Crystal  Space group  System  measured  Method  Remark  Result
hexagonal MoNi₃  P6₃/mmc  -  -  GGA-PBEsol  -  bulk modulus B 255 GPa
trigonal Cd₆S₅Se  P31m  -  -  r2SCAN meta-GGA  -  mean atomic volume 26.0 Å³/atom
3R-niobium disulfide  R3m  -  -  vdW-DF-cx  -  mean atomic volume 18.9 Å³/atom
rhombohedral Rh₄BiP₃S₄  R3  P1 order with 50% unlike pairs  -  r2SCAN meta-GGA  -  mean atomic volume 16.4 Å³/atom
tetragonal La₃CuN₃  P4/mmm  -  -  HSE06 hybrid DFT  without LO-TO splitting  maximum zone-center phonon frequency (no LO-TO splitting) 598 1/cm
triclinic C₆H₁₂Se₂  P1̄  at 1 GPa  -  DFT-LDA  -  computed energy band gap 1.68 eV
CsSnF3  R3c  -  -  GGA-PBEsol  -  ΔEf -2.51 eV/atom
cubic YTiF₆  Fm3̄m  -  -  DFT-LDA  -  net magnetization 0.12 Bohr magnetons per atom
triclinic Cd₄Hf₃SnO₁₂  P1̄  +3% uniaxial strain along [001]  -  N12-SX  -  computed energy band gap 3.79 eV
monoclinic ordered In₀.₂₅Al₀.₇₅N  Pm  +3% biaxial strain in the (001) plane  -  HSE06@PBE  -  computed direct gap Eg,dir 3.152 eV
AgAl6Sn  P4/mmm  on the lattice of AgGa6Sn  -  GAM  -  computed energy band gap 0.00 eV
rhombohedral LaCuO₃  -  +2% uniaxial strain along [11-20]  -  BEEF-vdW  -  optical reflectance for 589 nm light 44.58 %; refractive index n (λ = 589 nm) 1.280; 589 nm extinction coefficient 2.010; refractive index n (λ = 193 nm) 2.313; 193 nm extinction coefficient 0.473
trigonal Al₆NP₄As  P3m1  at 8 GPa  -  r2SCAN meta-GGA  -  strong optical absorption onset E_onset at 10 μm⁻¹ 3.861 eV; optical reflectance for 589 nm light 24.81 %; refractive index n (λ = 589 nm) 2.984; 589 nm extinction coefficient 0.056; refractive index n (λ = 193 nm) 1.986; 193 nm extinction coefficient 2.841
PuIr3B2  P6/mmm  +0.8% biaxial strain in the (0001) plane  -  GGA-PBEsol  -  lowest zone-center optical phonon frequency (negative if imaginary) 85.87 1/cm
La2NiPtO6  P21/c  spins alternating (001) planes  La2NiPtO6 (P21/c): a = 5.574, b = 5.63 Å (X-ray powder Rietveld, on the paper's own axes)  r2SCAN meta-GGA  -  a-axis lattice constant 5.560 Å; lattice constant b 5.672 Å; length of lattice vector c 9.646 Å; ρ_calc 8.369 g/cm3; average nearest-neighbor distance 2.110 Å
tetragonal Sc₂FeAl₄Ga₂  I4/mmm  -  -  DFT-LDA  -  ΔEf -0.51 eV/atom
NiAg  Pmma  spins ferromagnetic  -  HSE06 hybrid DFT  doubtful: it includes the strain energy of another functional's geometry  ΔEf 0.18 eV/atom
tetragonal Cu₄Si  I4/m  +0.5% uniaxial strain along [110]  -  r2SCAN meta-GGA  -  DOS within ~0.2 eV of EF 0.244 states/eV per atom
Pb6ZnSTe6  R3m  -  -  GGA-PBEsol  doubtful: the gap is so narrow that the bands may be crossed or inverted  computed direct gap Eg,dir 0.387 eV
rhombohedral CsIn₄I₅  R3̄m  -  -  GGA-PBEsol  doubtful  total (electronic + ionic) dielectric constant 17.7
trigonal Zr₃SSe₃Te₂  P3m1  -2.4% biaxial strain in the (0001) plane  -  HSE06+D3(BJ)  -  DOS within ~0.2 eV of EF 0.162 states/eV per atom
tetragonal Ta₇Ni  I4/mmm  at 4.5 GPa  -  GGA-PBEsol  -  mean atomic volume 16.5 Å³/atom
cubic GaFe  Pm3̄m  -  -  DFT-LDA  -  DOS within ~0.4 eV of EF 1.111 states/eV per atom; spin polarization P close to the Fermi level -50.03 %; maximum spin magnetic moment on a single atom 0.629 μ_B
rhombohedral PtNi  R3̄m  -  Ni0.5Pt0.5 (alloy, Fm-3m): ordered moment = 0.28 μB (for Ni, magnetic diffuse neutron scattering)  BEEF-vdW  -  DOS within ~0.2 eV of EF 1.425 states/eV per atom; average vF 3.254 10⁵ m/s; spin polarization P close to the Fermi level -68.68 %; maximum spin magnetic moment on a single atom 0.789 μ_B
K2InGaTe4  I-4  I-4 order with 33% unlike pairs  -  r2SCAN meta-GGA  doubtful: the cells may differ in a second way, such as a distortion that only some of them made, so their differences needn't come from the stated change  energy per atom referenced to the I4̄-ordered phase with 100% unlike pairs 1.110 meV atom⁻¹
A-cerium(III) oxide  -  -4.5% biaxial strain in the (11-20) plane, other dimensions held  -  GGA-PBEsol  -  average nearest-neighbor distance 2.289 Å; d_min(O–first shell) 2.243 Å; longest O–X distance (X = first-shell neighbor) 2.552 Å
monoclinic K₂TeBr₄I₂  C2/m  -1% biaxial strain in the (010) plane  -  PET-MAD-S 1.6+D3(BJ) (machine-learned potential)  -  mean atomic volume 35.8 Å³/atom
orthorhombic Fe₅PdNi₆  Cmmm  -  -  DFT-LDA  doubtful: it includes the strain energy of another functional's geometry  ΔEf -0.01 eV/atom
CsHgScCl6  P312  -  -  SCAN  -  average electron effective mass 1.07 mₑ
rhombohedral RuPt₂AgCu₄  R3̄m  +1% biaxial strain in the (11-20) plane  -  PBEsol+DMFT  -  max. long-lived d moment (PM state) 0.817 μ_B; max. d-shell μ_inst 1.684 μ_B; mass enhancement m*/m 1.424
monoclinic CsAlSe₃  Cc  -  -  PET-OMAD-S (machine-learned potential)  without LO-TO splitting  maximum zone-center phonon frequency (no LO-TO splitting) 393 1/cm
rhombohedral In₃VO₇  R3m  +2% biaxial strain in the (0001) plane, other dimensions held  -  r2SCAN meta-GGA  -  total energy per atom referenced to zero strain 6.503 meV atom⁻¹; average of the two in-plane principal stresses (tension taken as positive) 3.841 GPa